compound; space group; experimental value; method; bulk modulus [GPa]
platinum dioxide (PtO2); Pa-3; bulk modulus 314 GPa; DFT-r2SCAN; 289
CuNbO3; R3c; -; r²SCAN+U; 171